First-principles data

monoclinic BAsO₃ in Cc | hybrid DFT (HSE06) | calculated E_g^dir: 6.37 eV
orthorhombic Ga₂FeN₃ in Pmn2₁ | hybrid DFT (HSE06) | calculated E_g^dir: 2.84 eV
orthorhombic InZnLiN₂ in I2₁2₁2₁ | hybrid DFT (HSE06) | calculated E_g^dir: 1.06 eV | calculated E_gap with SO coupling: 1.06 eV | density ρ: 5.96 g/cm3 | energy above the lowest-energy combination of other phases: 90 meV/atom
monoclinic Tl₂Sb₂O₉P₂ in Cm | DFT (r2SCAN) | calculated E_g^dir: 3.52 eV
ZrSnO4 in I41md | hybrid DFT (HSE06) | calculated E_g^dir: 4.05 eV | calculated E_gap with SO coupling: 4.05 eV
TbInF4 in Cm | hybrid DFT (HSE06) (remark: 4f levels left out) | calculated E_g^dir: 3.66 eV
BaTi(CN2)F4 in C2/m | r2SCANh | calculated E_g^dir: 2.95 eV | calculated E_gap with SO coupling: 2.93 eV | density ρ: 3.90 g/cm3 | energy above the lowest-energy combination of other phases: 133 meV/atom
rhombohedral RhCrF₆ in R3̄ | r2SCAN+U | calculated E_g^dir: 2.03 eV | calculated E_gap with SO coupling: 1.95 eV
tetragonal TaInTl₂Se₄ in I4̄2m | hybrid DFT (HSE06) | calculated E_g^dir: 2.26 eV
monoclinic GaMgGeAs₃ in Cc | hybrid DFT (HSE06) | calculated E_g^dir: 1.67 eV
rhombohedral Bi₂CaLi₂Na₂ in R3̄m | HSE06+D3 | calculated E_g^dir: 1.27 eV | density ρ: 5.09 g/cm3
monoclinic Ru₂Ba₃O₁₀ in Cm | hybrid DFT (HSE06) | calculated E_g^dir: 2.00 eV
cubic perovskite strontium metagermanate | hybrid DFT (HSE06) | calculated E_g^dir: 2.80 eV | density ρ: 6.32 g/cm3 | energy above the lowest-energy combination of other phases: 123 meV/atom [experiment: smallest direct gap = 3.5 eV (cubic perovskite); SrGeO3 (triclinic, P-1): density = 4.47 g/cm³ (direct density measurement)]
LiBaYMg2Ag2Sb4 in P21/m | hybrid DFT (HSE06) | calculated E_g^dir: 0.43 eV
orthorhombic CdZnC₂N₄ in I2₁2₁2₁ | hybrid DFT (HSE06) | calculated E_g^dir: 4.51 eV
tetragonal Al₂Os₃Ge₂Si in P4̄n2 | hybrid DFT (HSE06) | calculated E_g^dir: 1.31 eV | density ρ: 11.50 g/cm3 | energy above the lowest-energy combination of other phases: 22 meV/atom
orthorhombic Ga₂TeSe₂ in Pmmn | HSE06+D3 | calculated E_g^dir: 0.74 eV | calculated E_gap with SO coupling: 0.53 eV | density ρ: 5.41 g/cm3 | energy above the lowest-energy combination of other phases: 61 meV/atom
cubic Ga₄As₃P in P4̄3m | hybrid DFT (HSE06) | calculated E_g^dir: 1.67 eV [experiment: Ga4As3P (alloy, F-43m): band gap = 1.72 eV (film, photoluminescence)]
cubic CuLiSe in F4̄3m | hybrid DFT (HSE06) | calculated E_g^dir: 1.77 eV
orthorhombic ZnSb₂ in Pbca | hybrid DFT (HSE06) | calculated E_g^dir: 0.88 eV
orthorhombic B₃ON₂F in P2₁2₁2₁ | hybrid DFT (HSE06) | calculated E_g^dir: 6.00 eV
Cu2HgZn2Si2Te8 in P-4 | hybrid DFT (HSE06) | calculated E_g^dir: 1.39 eV | density ρ: 5.83 g/cm3 | energy above the lowest-energy combination of other phases: 20 meV/atom
tetragonal ScAgBa₂O₄ in P4/mmm | hybrid DFT (HSE06) | calculated E_g^dir: 3.31 eV | calculated E_gap with SO coupling: 3.10 eV
orthorhombic SnIn₂CdN₄ in Pmn2₁ | hybrid DFT (HSE06) | calculated E_g^dir: 0.78 eV